Calculated properties

Within mBEEF, In4P2NSb (space group Pmm2) (remark: doubtful: it includes the strain energy of another functional's geometry) is found to have a formation energy of -0.07 eV/atom.
orthorhombic GaAl2PAs2 (space group Immm, orthorhombic) was studied in DFT-r2SCAN (remark: without LO-TO splitting), where its highest zone-center phonon frequency equals 278 cm-1.
CuAgMnSbS4 (space group I-4) was studied in MACE-MPA-0 (machine-learned potential), where its formation energy equals -0.27 eV/atom.
Ga3Al2Bi5 (space group I-4m2) was studied in PET-OMAD-S (machine-learned potential), where its lowest optical phonon at the zone centre (negative if imaginary) equals 29.09 cm⁻¹.
Within DFT-HSE06, Sc3AuIn2 (space group P4/mmm) (remark: doubtful: it relaxed to a cell whose proportions differ from the given one's by over 8%) is found to have a volume of 21.6 Å³/atom.
Within SevenNet-l3i5+D3(BJ) (machine-learned potential), tetragonal Al4NP3 (space group P-4m2, tetragonal) is found to have an elastic constant C44 of 63.44 GPa, a Poisson's ratio (Hill average) of 0.304, a Vickers hardness (empirical estimate) of 6.656 GPa, a longitudinal speed of sound in a polycrystal of 7.693 km/s, a transverse speed of sound in a polycrystal of 4.079 km/s and an elastic Debye temperature of 529.6 K.
rhombohedral Al4BAs3Sb2 (space group R3m, rhombohedral) (pressurized to 1 GPa) was studied in PET-OMat-S (machine-learned potential), where its lowest optical phonon at the zone centre (negative if imaginary) equals 35.47 cm⁻¹.
tetragonal Ca2AuMg (space group P4/mmm, tetragonal) was studied in MACE-MPA-0 (machine-learned potential) (remark: without LO-TO splitting), where its highest zone-center phonon frequency equals 216 cm-1.
rhombohedral Mg2In2O5 (space group R3m, rhombohedral) (uniaxial strain ε = -1.5% along [0001]) was studied in DFT-HSE06, where its calculated smallest direct gap equals 3.140 eV.
ilmenite-type ZnTiO3 (space group R-3) was studied in DFT-PBEsol, where its formation energy equals -2.49 eV/atom. Experimentally, ZnTiO3 (R-3) has a formation enthalpy of -309.1 kcal/mol (298 K).
Within DFT-HSE06, TaN (space group P-62m) is found to have a volume of 11.3 Å³/atom. As measured, TaN (P-62m) has a volume of 11.34 Å³/atom (diffraction).
Sc2Te (space group I4/mmm) (-1.5% biaxial strain in the (001) plane) was studied in DFT (LDA), where its density of states within about 0.2 eV of the Fermi level equals 0.841 states/eV per atom, its energy relative to the unstrained cell equals 4.274 meV/atom and its mean in-plane stress, positive in tension equals -2.392 GPa.